Computed values

Within r2SCAN+U, CrAsO4 (space group #113) is found to have a maximum atomic magnetic moment μ_max of 2.38 μB, a μ0M of 0.00 T and a ferromagnetic stabilization energy relative to the lowest competing magnetic order of -19 meV per magnetic atom.
BaMnS2 (space group #129) was studied in r2SCAN+rVV10, where its maximum atomic magnetic moment μ_max equals 4.00 μB, its μ0M equals 0.00 T and its ferromagnetic stabilization energy relative to the lowest competing magnetic order equals -148 meV per magnetic atom.
Within r2SCAN, YCo13 (space group #226) is found to have a maximum atomic magnetic moment μ_max of 1.92 μB, a μ0M of 1.52 T, an unsigned degree of spin polarisation at EF of 73 % and a ferromagnetic stabilization energy relative to the lowest competing magnetic order of 178 meV per magnetic atom.
Eu2Pd4Pt2B (space group Imm2) was studied in r2SCAN, where its maximum atomic magnetic moment μ_max equals 6.58 μB, its μ0M equals 1.04 T, its unsigned degree of spin polarisation at EF equals 89 % and its ferromagnetic stabilization energy relative to the lowest competing magnetic order equals 2 meV per magnetic atom.
Within r2SCAN+U, Li5Co4O9 (space group #164) is found to have a maximum atomic magnetic moment μ_max of 0.81 μB and an unsigned degree of spin polarisation at EF of 76 %.
Cr2VF6 (space group #14) was studied in r2SCAN+U, where its maximum atomic magnetic moment μ_max equals 3.13 μB, its μ0M equals 1.12 T and its ferromagnetic stabilization energy relative to the lowest competing magnetic order equals 2.4 meV per magnetic atom.
Within r2SCAN, MgMn6Sn6 (space group #191) is found to have a maximum atomic magnetic moment μ_max of 3.78 μB, a μ0M of 0.00 T, an unsigned degree of spin polarisation at EF of 0.0 % and a ferromagnetic stabilization energy relative to the lowest competing magnetic order of -8 meV per magnetic atom. When it is measured, the ordered moment is 2.32 μB (powder, for Mn, 2 K, neutron diffraction).
Within PBE, FeO(OH) (space group I4/m) is found to have a maximum atomic magnetic moment μ_max of 3.33 μB, a μ0M of 0.00 T and a ferromagnetic stabilization energy relative to the lowest competing magnetic order of -500 meV per magnetic atom. In the lab, FeO(OH) (α (goethite), Pnma) shows an ordered moment of 4 μB (for Fe). In the lab, FeO(OH) (goethite, Pnma) shows a saturation magnetisation of 0.0025 T (weak moment from uncompensated spins at vacancies).
Within r2SCAN+rVV10, CuSO4 (space group #63) is found to have a maximum atomic magnetic moment μ_max of 0.72 μB, a μ0M of 0.00 T and a ferromagnetic stabilization energy relative to the lowest competing magnetic order of -13 meV per magnetic atom. As measured, CuSO4 (Pnma) has an ordered moment of 1 μB (for Cu, roughly, by neutron diffraction).
MnOF (space group #59) was studied in r2SCAN+rVV10 (remark: the magnetic order is undecided), where its maximum atomic magnetic moment μ_max equals 3.38 μB, its μ0M equals 0.00 T, its unsigned degree of spin polarisation at EF equals 0.0 % and its ferromagnetic stabilization energy relative to the lowest competing magnetic order equals -1.1 meV per magnetic atom.
Within r2SCAN+rVV10, RbCuCl3 (space group #60) is found to have a maximum atomic magnetic moment μ_max of 0.58 μB, a μ0M of 0.00 T and a ferromagnetic stabilization energy relative to the lowest competing magnetic order of -4 meV per magnetic atom.
Within r2SCAN, Ti3ReCu (space group I4mm) is found to have a maximum atomic magnetic moment μ_max of 0.07 μB, a μ0M of 0.03 T and an unsigned degree of spin polarisation at EF of 13 %.